First-principles data

trigonal Ti₉O₂N₄ (No. 165), (112̄2) facet by r2SCAN meta-GGA => surface energy σ 2.26 J m⁻²
tetragonal intermetallic Hf₂Cu₂In (No. 136), (101) facet by r2SCAN meta-GGA => electron work function 4.23 eV
cubic strontium rhodium arsenide (SrRh₄As₁₂) (No. 204), (100) facet by r2SCAN meta-GGA => adsorption energy of the undissociated CO₂ molecule with the r²SCAN meta-GGA -0.42 eV
tetragonal strontium copper oxide (Sr₅Cu₂O₈) (No. 139) by r2SCAN+U => ρ 5.42 g/cc, E_hull (compound itself excluded from the hull) 39 meV atom⁻¹
orthorhombic palladium antimonide (Pd₂Sb) (No. 36) by DFT (PBEsol) => net spin moment 0.00 μB/atom
cubic Cs₂ZnOs(CN)₆ (No. 225) by r2SCAN meta-GGA => net spin moment 0.00 μB/atom
hexagonal vanadium aluminum nitride (V₂AlN) (No. 194), spin-paired calculation by r2SCAN+rVV10 => V/N 11.4 A^3/atom
trigonal manganese cobalt germanide (Mn₅Co₆Ge) (No. 164), (112̄0) facet by r2SCAN meta-GGA => surface energy σ 2.32 J m⁻²
rhombohedral NdZnAsO (No. 166) by r2SCAN meta-GGA => E_form -2.00 eV atom⁻¹
half-Heusler TiRhSn, (311) facet by DFT (PBEsol) => surface energy σ 1.33 J m⁻²
EuNiN (Pnma) by r2SCAN meta-GGA => ρ 7.86 g/cc, E_hull (compound itself excluded from the hull) 18 meV atom⁻¹, E_coh per atom 4.68 eV atom⁻¹, density of states at the Fermi energy 0.71 per eV per atom
tetragonal magnesium zinc oxide (MgZnO₂) (No. 122) by DD-r2SCANH with spin-orbit coupling => calculated bandgap energy 5.23 eV; vs observed: Mg0.5Zn0.5O (alloy): band gap 4.5 eV (film, metastable solid solution)
Mg2CdZn2S5 (I-4m2), neutral S vacancy, S-rich by HSE06 hybrid DFT => formation energy E_f 3.33 eV
orthorhombic hafnium titanium phosphide (HfTi₂P) (No. 63), (130) facet by RPBE => energy of nitrogen adsorption with the revised Perdew–Burke–Ernzerhof (RPBE) functional -3.45 eV
cubic Ca₃In₂Ge₃O₁₂ (No. 230) by r2SCAN meta-GGA => net spin moment 0.00 μB/atom
orthorhombic titanium manganese boride (TiMnB₃) (No. 63), (131) facet by PET-MAD, on structures that it relaxed and DFT didn't (remark: on (131), O next to B, Mn and Ti, H to B and Ti) => MLIP energy of adjacent coadsorbed H₂O fragments (MLIP-relaxed structures) -2.15 eV
cubic lithium magnesium scandium oxide (LiMg₆ScO₈) (No. 225) by r2SCAN meta-GGA => ρ 3.56 g/cc, E_hull (compound itself excluded from the hull) 27 meV atom⁻¹, E_coh per atom 5.43 eV atom⁻¹
orthorhombic vanadium gallium nitride (V₃GaN) (No. 63), (130) facet by DFT (PBEsol) => electron work function 4.42 eV
Ti3IrN (Imma) by DFT (PBEsol) => bulk modulus B0 217 GPa
tetragonal thallium zinc fluoride (Tl₄Zn₃F₁₀) (No. 139) by HSE06 hybrid DFT => calculated bandgap energy 4.78 eV
GdPb3 (Pm-3m) by r2SCAN meta-GGA => E_form -0.38 eV atom⁻¹; vs observed: formation enthalpy -180 kJ/mol (give or take 0.021, a preliminary result, at room temperature, by direct calorimetry)
PtSi64 (R-3m) by an optimally tuned hybrid (PBE-based) => tuned short-range Fock exchange fraction α 21.9 %, ⟨r²⟩ − ⟨r⟩² of the Wannier function used for tuning 1.89 Å²
trigonal intermetallic FeCo₄Al (No. 156) by r2SCAN meta-GGA (remark: 71% if the elements aren't told apart) => area fraction of the dominant facet family in the Wulff shape 39 %
RbSnF3 (R-3) by vdW-DF-cx => ρ 4.09 g/cc, E_hull (compound itself excluded from the hull) 20 meV atom⁻¹
hexagonal intermetallic LiHg₃ (No. 194), (303̄1) facet by DFT (PBEsol) => electron work function 4.07 eV
tetragonal lanthanum copper antimonide (LaCuSb₂) (No. 129), (111) facet by r2SCAN+rVV10 => electron work function 3.81 eV
trigonal Ni₃O(OH)₄ (No. 164), (101̄3) facet by r2SCAN+U+rVV10 => surface energy σ 0.90 J m⁻²
AgHg3Cl8 (P-1), bands: r2scan by r2SCAN meta-GGA => frontier d-band width W 0.47 eV, magnitude of the largest tight-binding hopping matrix element of the frontier d bands 0.059 eV, energy spread of the frontier d-orbital levels 0.00 eV
TlAsO2 (Cc), (010) surface by HSE06, as a correction to r2SCAN+rVV10 (remark: a learned potential puts a cut that couldn't be used 0.06 J/m² lower) => HSE06 ionization potential of the most stable surface 5.89 eV, HSE06 electron affinity 2.69 eV
Fe7Ga3 (C2/m), (510) surface by r2SCAN meta-GGA => COOH adsorption energy (r2SCAN) -1.35 eV, HCOO adsorption energy (r2SCAN) -2.02 eV, r2SCAN adsorption energy difference (COOH minus HCOO) 0.67 eV
CdGa4Sb4S (R3m), (11-20) surface by HSE06, as a correction to r2SCAN+rVV10 => HSE06 ionization potential 4.76 eV, EA (HSE06, most stable surface) 3.89 eV
rhombohedral lanthanum magnesium tin oxide (La₂MgSnO₆) (No. 148) by r2SCAN+U, at the ground state's structure => predicted Ce³⁺ 5d level position below the host CBM 0.28 eV